Computed values

In experiments on SiO2 (P43212), the volume is 14.35 Å³/atom (diffraction).
Q: What does PBEsol give for low cristobalite (silica)?
A: The volume per atom is 14.6 Å^3/atom.

Q: What does PET-OMAD-S (machine-learned potential) give for CsKS (space group F-43m)?
A: The volume per atom is 38.4 Å^3/atom.

Experimentally, CdF2 (Fm-3m) has a volume of 13.03 Å³/atom (diffraction).
Q: What does PBEsol give for cubic cadmium fluoride?
A: The volume per atom is 13.1 Å^3/atom.

Q: What does LDA give for ordered Zr0.5Ti0.5Te2 (space group #10)?
A: The volume per atom is 27.0 Å^3/atom.

Task: estimate the SevenNet-l3i5+D3(BJ) (machine-learned potential) result for InGa3Al4N8 (space group P1).
Answer: volume per atom 11.4 Å^3/atom

Q: What does PET-MAD-S 1.6 (machine-learned potential) give for ordered W0.5Mo0.5N (space group #44)?
A: The volume per atom is 10.1 Å^3/atom.

Task: estimate the PBE result for ordered Zn0.5Cd0.5S (space group #115).
Answer: volume per atom 23.0 Å^3/atom

Q: What does SevenNet-0 (machine-learned potential) give for ScGaIn2O6 (space group #146)?
A: The volume per atom is 12.7 Å^3/atom.